## alpha-Li3Sb, (0001) facet, 4.2 Å thick
PBE0@PBE results
E_vac − E_VBM: 3.77 eV
experiment: Li3Sb (α, Na3As type, P63/mmc): ionisation energy = 3.9 eV (photoemissive threshold)

## B2O3 (space group R-3c), sheet, 4 layers
DFT-LDA results
E_vac − E_VBM: 7.45 eV

## beta-GaS (space group P63/mmc), sheet, 4 layers
PBE+D3(BJ) results
E_vac − E_VBM: 5.70 eV
experiment: GaS (P63/mmc): ionisation energy = 6.5 eV (ultraviolet photoemission in ultrahigh vacuum)

## InScBiSbTe6, two-dimensional crystal
PW91 results
E_vac − E_VBM: 5.24 eV